With DFT-r2SCAN, we obtain for PdBi (space group P213) a volume per atom of 21.6 Å³/atom. When PdBi (P63/mmc) is measured, the volume is 22.04 Å³/atom (diffraction).
With r2SCAN+U, we obtain for F₁₂Ni₅ (space group C2/m) a volume per atom of 11.2 Å³/atom.
With DFT-PBE, we obtain for MoNa₄O₅ (space group C2/c) a volume per atom of 13.2 Å³/atom. As measured, MoNa4O5 (P-1) has a volume of 12.72 Å³/atom (diffraction).
Calculations on Be₂F₅Tl (space group P321) with r2SCAN+rVV10 yield a volume per atom of 13.7 Å³/atom. When Be2F5Tl (P2/c) is measured, the volume is 14.79 Å³/atom (diffraction).
Calculations on Ga₂O₁₁Si₄ (space group P1̄) with r2SCAN+rVV10 yield a volume per atom of 13.4 Å³/atom.
Calculations on C₅Ta₂WZr₂ (space group P6₃/mmc) with DFT-r2SCAN yield a volume per atom of 11.6 Å³/atom.
With DFT-PBE, we obtain for K₃Se₄Ta (space group P4̄3m) a volume per atom of 65.7 Å³/atom.
Calculations on FeOCl-type titanium nitride iodide with DFT-r2SCAN yield a volume per atom of 21.7 Å³/atom. Measurements on TiNI (Pmmn) find a volume of 20.68 Å³/atom (diffraction).
With r2SCAN+rVV10, we obtain for KLa2GaS5 (space group I4/mcm) a volume per atom of 24.2 Å³/atom.
Calculations on BrF₃Si (space group P2₁) with r2SCAN+rVV10 yield a volume per atom of 18.7 Å³/atom.
Calculations on Li2MnTeO6 (space group P-31c) with DFT-r2SCAN yield a volume per atom of 10.3 Å³/atom.
Calculations on Al₃Co₄GeNb (space group R3m) with DFT-r2SCAN yield a volume per atom of 12.8 Å³/atom.
Calculations on half-Heusler CoSbZr with DFT-r2SCAN yield a volume per atom of 18.6 Å³/atom.
Calculations on CrLiTe₂ (space group P3̄m1) with DFT-r2SCAN yield a volume per atom of 23.5 Å³/atom.
With DFT-r2SCAN, we obtain for B₄CaF₂O₆ (space group P3̄) (no spin) a volume per atom of 9.8 Å³/atom.
With r2SCAN+rVV10, we obtain for H₆N₂P₄S₄ (space group P1) a volume per atom of 16.3 Å³/atom.
Calculations on LaMgRh (space group P6̄2m) with DFT-PBE yield a volume per atom of 22.9 Å³/atom. Experimentally, LaMgRh (Pnma) has a volume of 22.64 Å³/atom (diffraction).
Calculations on CeO₅Yb₄ (space group R3̄m) with r2SCAN+U yield a volume per atom of 14.1 Å³/atom.
With r2SCAN+rVV10, we obtain for potassium aurate (space group C2/m) a volume per atom of 16.2 Å³/atom. Experiment gives KAuO2 (Pmmm) a volume of 15.75 Å³/atom (diffraction).
Calculations on Nd5GeSb3 (space group P63/mcm) with DFT-r2SCAN yield a volume per atom of 28.9 Å³/atom.
Calculations on CoTe₂Y₆ (space group Amm2) (no spin) with DFT-r2SCAN yield a volume per atom of 26.7 Å³/atom.
Calculations on C₆H₁₆NBr (space group P2₁) with r2SCAN+rVV10 yield a volume per atom of 8.8 Å³/atom. As measured, it has a volume of 9.36 Å³/atom (295 K, diffraction).
Calculations on Yb3Ag4 (space group Immm) with DFT-r2SCAN yield a volume per atom of 24.2 Å³/atom.
Calculations on Be(BF4)2 (space group Cc) with DFT-r2SCAN yield a volume per atom of 12.4 Å³/atom.